Simulation summary

## VWB4 (Pmma), 2/2 SL
HSE06 hybrid DFT results
N(E) within ~0.4 eV of E_F: 0.318 states/eV per atom

## β-RbCuC2
DFT (PBEsol) results
volume per atom: 24.4 Å³ per atom
lab value: volume 24.47 Å³/atom (diffraction)

## Mo2FeCoIr4 (Pmmm), 1/1 SL
MACE-MPA-0 (machine-learned potential) results
bulk modulus: 307 GPa

## Ti4GeBCP (P3m1), 1/1 SL
vdW-DF results
N(E) within ~0.4 eV of E_F: 0.487 states/eV per atom

## BaAg2As2 (I4/mmm)
DFT (PBEsol) results
calculated bandgap energy: 0.00 eV

## CoPt2NiAl4 (Pmmm)
MACE-MPA-0 (machine-learned potential) results
remark: doubtful: it relaxed to a cell whose proportions differ from the given one's by over 8%
formation enthalpy: -0.78 eV per atom

## HfSeTe (P-3m1)
BEEF-vdW results
N(E) within ~0.4 eV of E_F: 0.214 states/eV per atom

## ScTiAu2 (Pmm2), 1/1 SL
HSE06 hybrid DFT results
volume per atom: 18.2 Å³ per atom

## MoWIr2Co4 (Cm), 2 + 2 superlattice
DFT (PBEsol) results
formation enthalpy: -0.18 eV per atom

## ScInN2 (P-421m), 2/2 SL
r2SCAN meta-GGA results
CBM effective mass: 0.39 mₑ

## SnSeS (P3m1), 4/4 SL
r2SCAN+D3(BJ) results
volume per atom: 24.6 Å³ per atom

## chalcopyrite MgSiAs2
DFT (PBEsol) results
harmonic mean of the directional hole effective masses: 0.220 mₑ

## AgAuAl2S4 (P3m1), 1/1 SL
DFT (PBEsol) results
harmonic mean of the directional hole effective masses: 0.763 mₑ

## CaHgGe (P63/mmc)
r2SCAN meta-GGA results
remark: doubtful
N(E) within ~0.4 eV of E_F: 0.181 states/eV per atom

## Rb2Al2AsP (P2/c), 2/2 SL
r2SCAN meta-GGA results
harmonic mean of the directional hole effective masses: 0.461 mₑ

## Ba2Ca2SeSTe2 (P-1), 2/2 SL
r2SCAN meta-GGA results
mean interatomic distance between sulfur and its 6 nearest neighbouring atoms: 3.114 angstrom

## SrPbH2O2ClBr (P3m1), 2 + 2 superlattice
HSE06 hybrid DFT results
onset energy of strong light absorption (abs. coeff. 10/μm): 4.878 eV
reflectance (589 nm): 9.823 %
optical constant n at 589 nm: 1.913
k at 589 nm: 0.000
optical constant n at 193 nm: 2.144
k at 193 nm: 1.015

## Ir2SiGeP2 (Pm), 1/1 SL
mBEEF results
remark: doubtful: the cell isn't fully relaxed
formation enthalpy: -0.50 eV per atom

## Ag2AlGaS4 (P2221), 2/2 SL
DFT (PBEsol) results
volume per atom: 21.0 Å³ per atom

## Ni2MnFe (Pmmm), 3/3 SL
r2SCAN-L results
N(E) within ~0.4 eV of E_F: 0.939 states/eV per atom
degree of spin polarisation around E_F: -4.48 %
largest atomic spin magnetic moment: 3.161 μB

## Mo2C (P-3m1)
rev-vdW-DF2 results
N(E) within ~0.4 eV of E_F: 0.529 states/eV per atom

## AlGaTe2 (P4/nmm), 4 + 4 superlattice
HSE06 hybrid DFT results
calculated bandgap energy: 0.00 eV

## W4B3C3 (Amm2), 1/1 SL
PET-OMat-S (machine-learned potential) results
remark: doubtful: the cells may differ in a second way, such as a distortion that only some of them made, so their differences needn't come from the stated change
volume per atom: 11.5 Å³ per atom

## NiGe2 (Pnnm)
DFT-LDA results
remark: doubtful: it includes the strain energy of another functional's geometry
formation enthalpy: -0.20 eV per atom